the (110) In<sub>3</sub>Te surface [No. 123] (8.3 Å thick film) was studied in PBEsol, where its calculated energy gap equals 0.00 eV.
Within HSE06, SrCaY4O8 [#38] is found to have a calculated energy gap of 4.65 eV.
In experiments on bulk PtGe2 (Pnnm), the band gap is 0 eV (metallic, no gap). The (110) facet of platinum digermanide (PtGe<sub>2</sub>) [No. 58] (8.5 Å thick film) was studied in HSE06, where its calculated energy gap equals 0.00 eV.
Within LDA, Fe<sub>4</sub>PdPtB<sub>4</sub> [No. 83] is found to have a calculated energy gap of 0.00 eV.
Within HSE12s, the (100) ScNi<sub>2</sub>Al<sub>2</sub> surface [No. 129] (3.8 Å thick film) is found to have a calculated energy gap of 0.00 eV.
Within PBEsol, the (100) Na<sub>3</sub>CrO<sub>4</sub> surface [No. 121] (7.5 Å thick film) is found to have a calculated energy gap of 0.00 eV.
Within HSE06+D3(BJ), Ca<sub>2</sub>HgBr<sub>6</sub> [No. 12] is found to have a calculated energy gap of 3.05 eV.
Zn3Al [P4/mmm] was studied in HSE06, where its calculated energy gap equals 0.00 eV.
A (10-10) surface slab of MgYAl (approx. thickness 9 Å, Lu instead of the outermost Y) was studied in PBEsol, where its calculated energy gap equals 0.00 eV.
Within HSE06, the (110) La<sub>3</sub>Ag<sub>4</sub>Sn<sub>2</sub>Ge<sub>2</sub> surface [No. 12] (19.4 Å thick film) is found to have a calculated energy gap of 0.00 eV.
the (001) ThPo<sub>2</sub>Br<sub>2</sub> surface [No. 12] (13.5 Å thick film) was studied in HSEsol (remark: doubtful: the gap is so narrow that the bands may be crossed or inverted), where its calculated energy gap equals 0.03 eV.
Within rMS-RPBEl, the (110) Ca<sub>2</sub>W<sub>2</sub>N<sub>5</sub> surface [No. 12] (14.0 Å thick film) is found to have a calculated energy gap of 0.15 eV.
The (11-20) surface of Zr4C2TeSe [P-6m2] (6.9 Å film) was studied in HSE06, where its calculated energy gap equals 0.00 eV.
the (001) MnNi<sub>3</sub>Ga surface [No. 15] (8.2 Å thick film) was studied in HSE06, where its calculated energy gap equals 0.00 eV.
TaCuGe [Pnma] was studied in r2SCAN, where its calculated energy gap equals 0.00 eV.
A sheet of CaS2C2O6F6 [R-3] (2 layers) was studied in rVV10, where its calculated energy gap equals 6.24 eV.
Within r2SCAN, a (001) surface slab of YZn<sub>3</sub> (around 10 Å in thickness) is found to have a calculated energy gap of 0.00 eV.
Si<sub>5</sub>CGe<sub>4</sub> [No. 82] was studied in HSE06, where its calculated energy gap equals 1.19 eV.
Measurements on SnB2O3F2 (P31m) find a band gap of 5.1 eV (powder, UV-vis reflectance). Within HSE06, SnB2O3F2 [Cm] is found to have a calculated energy gap of 5.82 eV.
Ag<sub>7</sub>Cu<sub>2</sub> [No. 148] was studied in r2SCAN+rVV10, where its calculated energy gap equals 0.00 eV.
the (101) Ta<sub>4</sub>NiP surface [No. 124] (5.7 Å thick film) was studied in LDA, where its calculated energy gap equals 0.00 eV.
Within HSE06, the (110) HfPdCuIn surface [No. 216] (11.3 Å thick film) is found to have a calculated energy gap of 0.00 eV.
Within rMS-RPBEl, Cs2KCr3Te6 [C2/m] is found to have a calculated energy gap of 0.59 eV.
FePd<sub>2</sub>Ni<sub>6</sub> [No. 12] was studied in HISS, where its calculated energy gap equals 0.00 eV.